Ni3Ti-type Pd₃Hf / r²SCAN / volume: 15.8 Å³/atom [experimental value: volume 15.57 Å³/atom (diffraction)]